DFT results

Within r2SCAN, ZnV2O6 [C2] (+1.8% shear strain between [010] and [001]) is found to have a theoretical energy band gap of 2.98 eV. As measured, unstrained ZnV2O6 (C2/m) has a band gap of 2.09 eV (powder, diffuse reflectance).

Within PBEsol, AuFr4Br3 [Cmmm, orthorhombic] is found to have a lowest ω_opt(Γ) (< 0 if imaginary) of 17.60 cm^-1, a relative permittivity ε_r (electronic contribution, averaged over directions) of 3.090 and a directionally averaged long-wavelength refractive index of 1.758.

Within PET-MAD-S 1.6 (machine-learned potential), Ga4Ca5SrAs8 [C2, monoclinic] is found to have a formation energy per atom of -1.02 eV per atom.

Ba4PI4Br [C2/m, monoclinic] was studied in revPBE0, where its theoretical minimum direct band gap equals 3.197 eV.

RhP [Cmcm] was studied in PET-OMAD-S (machine-learned potential), where its volume equals 14.9 A^3/atom.

Within LDA, In2Cu8PdNi [Immm, orthorhombic] is found to have an electronic density of states near the Fermi level (within about 0.4 eV) of 0.392 states/eV per atom.

Within PBEsol, NaMgLaAg [F-43m] is found to have a lowest ω_opt(Γ) (< 0 if imaginary) of 70.70 cm^-1.

Hf2ZrCaO7 [C2, monoclinic] ((001)-plane biaxial strain: -1%) was studied in revM06, where its theoretical energy band gap equals 7.78 eV.

Cu4Hg [I4/m, tetragonal] was studied in WC, where its volume equals 13.1 A^3/atom.

Within DD-r2SCANH, InTl2K3I6 [Cm, monoclinic] is found to have a theoretical energy band gap of 4.23 eV.

CaP4 [P21/c] was studied in HSE06, where its formation energy per atom equals -0.56 eV per atom.

CaSr3O4 [Pm-3m, cubic] (uniaxial strain ε = +1% along [001]) was studied in HSE06+BSE, where its real part of the complex refractive index at 589 nm with excitonic effects equals 2.042.

PdCa2O4 [Cmmm, orthorhombic] was studied in LDA (remark: without LO-TO splitting), where its maximum zone-center phonon frequency (no LO-TO splitting) equals 549 cm^-1.

Within PBEsol, Al2Sc2InYN6 [Cm, monoclinic] is found to have a formation energy per atom of -1.27 eV per atom.

Within PBEsol, AgScSe2 [P3m1, trigonal] is found to have a θ_D from the mean sound velocity of 205.6 K.

L12 Pd3Ti ((001)-plane biaxial strain: -2%) was studied in HSE06 (remark: without LO-TO splitting), where its maximum zone-center phonon frequency (no LO-TO splitting) equals 234 cm^-1.

TaWMo4 [Cmmm] (-3% biaxial strain in the (010) plane) was studied in PET-OMat-S (machine-learned potential), where its ΔE vs. the undeformed cell equals 44.88 meV atom⁻¹ and its average in-plane stress (tensile positive) equals -15.34 GPa.

Within r2SCAN, HgSr2O3 [I4/mmm, tetragonal] is found to have an electron band mass of 0.33 m0.

Within HSE06, CuRh2Hf3 [P4/mmm, tetragonal] is found to have a lowest ω_opt(Γ) (< 0 if imaginary) of 49.26 cm^-1.

Within HSE06, Sc2HfB6 [P6/mmm, hexagonal] is found to have a theoretical energy band gap of 0.00 eV.

Within PBEsol, ZnAu2CdBa [F222, orthorhombic] (remark: doubtful: it relaxed to a cell whose proportions differ from the given one's by over 8%) is found to have a volume of 23.6 A^3/atom.

ditantalum silicide [P-3m1, trigonal] ((10-10)-plane biaxial strain: -3%) was studied in HSE06, where its volume equals 17.2 A^3/atom.

CaNbOsGa [F-43m] was studied in HSE06, where its volumetric mass density equals 9.691 g/cm3, its mean nearest-neighbour (NN) spacing equals 2.796 Å, its lattice parameter a equals 6.458 Å and its mean bond length between the Ca site and its 8 nearest neighbours equals 2.796 Å.

Within HLE17, CuAu-ordered AlGaN2 (P = 5 GPa) is found to have a theoretical energy band gap of 3.54 eV.